First-principles data

[MACE-MPA-0 (machine-learned potential)] KRbAu2 [Fm-3m], (001) in-plane biaxial strain of -1.6%: lowest Γ-point phonon frequency excluding acoustic modes (imaginary reported as negative) = 23.65 1/cm
[PBEsol] alpha-CsPbBr3, under uniaxial strain of -1.5% in the [110] direction (remark: doubtful: the result may have an error that comes from the set-up or the analysis): conduction-band effective mass = 0.20 m0
[PBE] IrCuAl6 [P-6m2], P = 2.5 GPa: calculated band gap E_g = 0.0 eV
[PBE] PbSnSeTe [P4/mmm], (001) in-plane biaxial strain of +2.4%: a = 4.589 Å, lattice constant c = 6.280 Å, crystal density = 6.684 g/cm³, average nearest-neighbor distance = 3.140 Å, shortest center-to-vertex distance in the Sn coordination polyhedron = 3.140 Å, longest center-to-vertex distance in the Sn coordination polyhedron = 3.245 Å
[PBE] Co4GeSi [P-6m2]: average DOS within approximately ±0.2 eV of the Fermi level = 1.007 states/eV per atom
[r2SCAN] Sn3GeO8 [Immm], (100) in-plane biaxial strain of +1.5%: conduction-band effective mass = 0.22 m0
[HSE06] WMoTe4, sheet: calculated direct band gap = 1.516 eV
[PET-OMat-S (machine-learned potential)] In4AlP5 [Imm2], (100) in-plane biaxial strain of -2.4%: strain energy = 11.90 meV atom⁻¹, half-trace of the in-plane stress tensor (compression negative) = -3.194 GPa
[HSE06@PBE] InY2AlN4 [P-4m2], under uniaxial strain of -1% in the [100] direction: calculated band gap E_g = 1.2 eV
[PET-OMat-S+D3(BJ) (machine-learned potential)] Al2S3 [P-3m1]: elastic stiffness c44 = 12.22 GPa, VRH Poisson's ratio = 0.257
[rev-vdW-DF2] SnGeSeTe [Pmn21], -0.75% uniaxial strain along [100]: a = 4.123 Å, b = 11.42 Å, lattice constant c = 4.741 Å, crystal density = 5.920 g/cm³, average nearest-neighbor distance = 2.774 Å, shortest center-to-vertex distance in the Sn coordination polyhedron = 2.958 Å
[PET-OMat-S (machine-learned potential)] Sn3SSe2 [Immm]: K_0 = 50 GPa
[PET-OMat-S (machine-learned potential)] PdAg3Co2Sn2 [Pm] (remark: without LO-TO splitting): top zone-centre optical mode = 191 1/cm
[PBEsol] tetragonal YC2 [I4/mmm]: average DOS within approximately ±0.2 eV of the Fermi level = 0.255 states/eV per atom, ⟨v_F⟩ = 9.470 10⁵ m/s
[GLLB-SC] Ge2SSe [Pmn2_1]: calculated band gap E_g = 1.4 eV [measured: Ge2SSe (alloy, Pnma): band gap = 1.38 eV (polarised absorption and photoreflectance)]
[LDA] ZrSe2 [P2_1/c]: calculated band gap E_g = 0.2 eV [measured: ZrSe2 (1T, P-3m1): band gap = 1.1 eV]